First-principles data

- rhombohedral Cr₂AlCuSe₆ [R3]: HSE06 largest local magnetic moment (spin contribution) 3.147 μ_B
- rhombohedral MnPSe₃ [R3̄], sheared by +1.5% between the [112̄0] and [11̄00] axes: rev-vdW-DF2 largest local magnetic moment (spin contribution) 4.118 μ_B, total energy per atom referenced to zero strain 0.449 meV per atom, shearing stress 0.423 GPa; vs experimental value: unstrained MnPSe3 (layered rhombohedral, R-3): ordered moment 4.666 μB (powder, for Mn, 15 K, neutron magnetic PDF)
- Sn2VS4Se2, sheet: HSE06 largest local magnetic moment (spin contribution) 1.361 μ_B
- TiNiO₂Br₂, 2D sheet: WC largest local magnetic moment (spin contribution) 1.442 μ_B
- cubic TiCoF₆ [Fm3̄m], -4.5% (001) biaxial strain, out-of-plane dimension fixed: r²SCAN (remark: not the ground state) largest local magnetic moment (spin contribution) 2.551 μ_B, direction-averaged in-plane stress σ_ip (positive for tension) -16.69 GPa
- hexagonal BiMn [P6₃/mmc], under an applied pressure of 4.5 GPa: GGA-PBEsol largest local magnetic moment (spin contribution) 3.122 μ_B; vs experimental value: BiMn (P63/mmc) at ambient pressure: ordered moment 3.5 μB (single crystal, for Mn, 300 K, single-crystal neutron diffraction)
- rhombohedral Cr₃LaB₄O₁₂ [R32]: r²SCAN largest local magnetic moment (spin contribution) 2.890 μ_B
- triclinic Zn₃NiRb₂F₁₀ [P1̄]: r²SCAN largest local magnetic moment (spin contribution) 1.760 μ_B
- VCuI2F [P2/m]: HSEsol largest local magnetic moment (spin contribution) 2.677 μ_B
- Nb3VSe4Te4 [P3m1]: GGA-PBE largest local magnetic moment (spin contribution) 1.108 μ_B
- monoclinic MnCrLi₄O₆ [C2/c]: PBE+U largest local magnetic moment (spin contribution) 3.100 μ_B
- LiNbO3-type FeTiO₃: GGA-PBEsol largest local magnetic moment (spin contribution) 3.387 μ_B, E − E(R3̄) 34.37 meV per atom; vs experimental value: FeTiO3 (ilmenite, R-3): ordered moment 4 μB (for Fe)